According to r2SCAN, La2Ru2GeSi [P4mm] has a formation energy from the elements of -0.80 eV/atom. According to LDA, SnHfO3 [P21/m] has a calculated band gap of 1.76 eV. In experiments on CaO (Fm-3m), the shear modulus is 81 GPa and the Young's modulus is 181 GPa (polycrystal, 273 K). At the PBEsol level, CaO [P63/mmc] shows a G_H of 35.00 GPa, an E_Hill of 93.33 GPa, an elastic stiffness coefficient c11 of 123.1 GPa, an elastic stiffness coefficient c12 of 96.27 GPa and an elastic stiffness coefficient c13 of 49.52 GPa. At the RS-DDH level, FrOsF6 [R-3m] shows a calculated band gap of 6.41 eV. As measured, YInO3 (hexagonal, P63cm) at ambient pressure has a static permittivity of 10 (298 K, impedance analysis). According to r2SCAN, YInO3 [Pnma] (at 6 GPa) has an ε_s of 32.0. At the PBEsol level, Hf2TiC3 [I4/mmm] shows an incompressibility of 254 GPa. At the HISS level, SrMnSn [P4/nmm] shows a maximum local spin moment of 4.610 μB. According to HSE06, TiSiC2 [P3m1] has a calculated band gap of 1.73 eV. At the MACE-MPA-0 (machine-learned potential) level, Hf3Ni [P4/mmm] shows a G_H of 41.74 GPa, an E_Hill of 111.5 GPa, an elastic stiffness coefficient c11 of 192.4 GPa, an elastic stiffness coefficient c12 of 66.56 GPa, an elastic stiffness coefficient c13 of 92.80 GPa and an elastic stiffness coefficient c33 of 138.0 GPa. According to optB88-vdW, YHCl2 [P63/mmc] has a calculated band gap of 4.12 eV. At the PBEsol level, Ir2CuGa [Fm-3m] shows a D(E) averaged from about 0.2 eV below to about 0.2 eV above E_F of 0.999 states/eV per atom, an average Fermi velocity of 3.721 10⁵ m/s, a G_H of 97.10 GPa, an E_Hill of 258.9 GPa, an elastic stiffness coefficient c11 of 332.2 GPa and an elastic stiffness coefficient c12 of 222.3 GPa. According to r2SCAN+D3(BJ), 3R delafossite YCuO2 (uniaxially strained by -1% along [11-20]) has a minimum optical phonon frequency ω_min at the Γ point (imaginary modes negative) of 126.6 1/cm, an average high-frequency dielectric constant of 4.660 and a direction-averaged n(0) of 2.159. According to PBEsol+D3, ICl3 [P-1] (at a pressure of 2 GPa) has a calculated smallest direct gap of 0.893 eV. According to r2SCAN+D3(BJ)-ATM, Sc2AlF9 [P-3m1] has an average high-frequency dielectric constant of 2.046, a direction-averaged n(0) of 1.431 and a birefringence Δn (n_e − n_o) of 0.001. According to rVV10, TiZrPtSe6 [P312] (remark: doubtful: the gap is so narrow that the bands may be inverted) has an orientationally averaged effective hole mass (harmonic average) of 0.329 m_e. According to PBEsol, AlPtS2 [R-3m] has a D(E) averaged from about 0.2 eV below to about 0.2 eV above E_F of 0.464 states/eV per atom, an average Fermi velocity of 4.490 10⁵ m/s, a G_H of 33.37 GPa, an E_Hill of 90.31 GPa, an elastic stiffness coefficient c11 of 103.7 GPa and an elastic stiffness coefficient c12 of 71.41 GPa. According to MACE-MPA-0 (machine-learned potential), In2AlNSb2 [I-4m2] (remark: doubtful: the cell is unstable against strain in DFT) has an incompressibility of 61 GPa. According to r2SCAN, B2NAs [Pmn21] (keeping the B2NP lattice) has an average nearest-neighbor distance of 1.658 Å and a mean As-site bond distance (CN = 4) of 1.937 Å. Experimentally, KSrCO3F (P-6m2) has an optical gap of 6.36 eV (single crystal, UV transmission cut-off wavelength). According to PBEsol+D3, KSrCO3F [P-6m2] has a calculated band gap of 4.14 eV. According to r2SCAN-L, SrAgSi3 [I4mm] (+1.2% equibiaxial strain in (110)) has an atomic volume of 20.1 Å3/atom. According to r2SCAN, CuSiAsS [R3m] has an incompressibility of 85 GPa. Experimentally, ZnCO3 (R-3c) has a formation enthalpy of -812.78 kJ/mol (smithsonite, 298 K). According to PBEsol+D3(BJ), smithsonite (ZnCO3) [R-3c] (remark: doubtful: it includes the strain energy of another functional's geometry) has a formation energy from the elements of -1.50 eV/atom. According to PBEsol, InAlO2 [P63/mmc] has a G_H of 94.76 GPa, an E_Hill of 237.3 GPa, an elastic stiffness coefficient c11 of 317.2 GPa, an elastic stiffness coefficient c12 of 88.33 GPa, an elastic stiffness coefficient c13 of 46.09 GPa and an elastic stiffness coefficient c33 of 446.9 GPa. At the SOGGA level, chalcopyrite ZnSnSb2 (uniaxially strained by -3% along [110]) shows an E_strain of 5.942 meV atom⁻¹ and a stress along the uniaxial loading direction (positive for tension) of -2.115 GPa. According to r2SCAN, Zr6AlC [R-3] has a density of 5.949 g/cm³, an average nearest-neighbor distance of 2.372 Å, a unit cell dimension a of 8.542 Å, a unit-cell edge length c of 7.770 Å and a mean C-site bond distance (CN = 6) of 2.262 Å. At the r2SCAN+D4 level, Ba4CaTe5 [I4/mmm] shows an average high-frequency dielectric constant of 5.431 and a direction-averaged n(0) of 2.330. At the TASK level, SrAl2Bi2 [P63/mmc] shows an orientationally averaged effective hole mass (harmonic average) of 0.134 m_e. In experiments on BaMn2Bi2 (ThCr2Si2-type, I4/mmm) at ambient pressure, the ordered moment is 3.83 μB (single crystal, for Mn, 4 K, single-crystal neutron diffraction). According to BEEF-vdW, BaMn2Bi2 [I4/mmm] (at a pressure of 1.5 GPa) has a maximum local spin moment of 3.915 μB. At the optB88-vdW level, Ta3MoAl2C2 [P3m1] (remark: doubtful: it includes the strain energy of another functional's geometry) shows a formation energy from the elements of -0.50 eV/atom. According to PBEsol, NbVFe [Imma] (+2.4% biaxial strain parallel to (010), zero out-of-plane strain) has a D(E) averaged from about 0.2 eV below to about 0.2 eV above E_F of 1.303 states/eV per atom, a degree of spin polarisation around E_F of 4.26 %, a maximum local spin moment of 0.868 μB, an E_strain of 21.07 meV atom⁻¹ and a direction-averaged in-plane stress σ_ip (positive for tension) of 9.126 GPa. According to r2SCAN, KLaGe2O6 [Imm2] has an electron effective mass of 0.22 m_e. According to PBEsol, HfZrCS [P63mc] has a D(E) averaged from about 0.2 eV below to about 0.2 eV above E_F of 0.193 states/eV per atom, a G_H of 130.1 GPa, an E_Hill of 316.4 GPa, an elastic stiffness coefficient c11 of 330.5 GPa, an elastic stiffness coefficient c12 of 98.71 GPa and an elastic stiffness coefficient c13 of 117.3 GPa.